DFT results

## SrRuO3 in Imma, +3% shear strain between [010] and [100]
DFT-PBEsol results
net magnetization: 0.4 μB/atom
lab value: unstrained SrRuO3 (orthorhombic perovskite, Pnma): saturation moment per atom 0.32 μB (single crystal, magnetization)

## AuCoPO4 in No. 63
DFT (r2SCAN) results
net magnetization: 0.0 μB/atom

## Eu-Ni-Cd compound EuNi4Cd4 in No. 194
PBE+U results
net magnetization: 0.8 μB/atom

## GdS in Fm-3m, +1.5% biaxial strain in the (11-20) plane
DFT-PBEsol results
net magnetization: 0.0 μB/atom

## manganese vanadium oxide (MnV2O6) in No. 12
DFT (LDA) results
net magnetization: 0.6 μB/atom

## lithium manganese vanadium oxide (Li2MnV3O8) in No. 166, external pressure of 2 GPa
DFT-PBE results
net magnetization: 0.5 μB/atom

## V6Ni7Ga16 in Fm-3m
DFT-PBE results
net magnetization: 0.3 μB/atom

## CrOCl in No. 13
DFT (LDA) results
net magnetization: 0.0 μB/atom

## strontium magnesium iridium oxide (Sr2MgIrO6) in No. 225, (001)-plane biaxial strain: -3.6%, cell clamped out of plane
DFT-PBE results
remark: not the ground state
net magnetization: 0.1 μB/atom

## vanadium platinum silicide (VPtSi) in No. 216, lattice fixed to that of VCoSi
rSCAN results
net magnetization: 0.3 μB/atom

## chromium vanadium hafnium nitride (CrVHfN3) in No. 107
WC results
remark: doubtful
net magnetization: 0.2 μB/atom

## lanthanum manganese hafnium oxide (La2MnHfO6) in No. 123, external pressure of 3 GPa
DFT-PBEsol results
net magnetization: 0.3 μB/atom